First-principles data

| Formula | Symmetry | Functional | Bulk modulus [GPa] | measured |
|---|---|---|---|---|
| rock-salt RbF | Fm-3m | BLYP | 23 | bulk modulus 27.3 GPa (298 K) |
| Bi2ZnB2O7 | Pba2 | PBE0 | 96 | - |
| Al$_{2}$MnO$_{4}$ spinel | #227 | DFT (r2SCAN) | 200 | bulk modulus 200 GPa (single crystal, Brillouin scattering) |
| rutile GeO$_{2}$ | - | revPBE+D3 | 217 | bulk modulus 259 GPa (single crystal, ultrasonics) |
| hexagonal WC | - | revPBE | 377 | bulk modulus 443 GPa (α-WC) |
| Ni$_{2}$LuB$_{2}$C | #139 | optB88-vdW | 190 | - |
| TbB$_{4}$ | #127 | optB88-vdW | 182 | bulk modulus 176.1 GPa (powder, 295 K, diamond-cell XRD to 10 GPa) |
| L12 Rh$_{3}$Nb | - | optB88-vdW | 255 | - |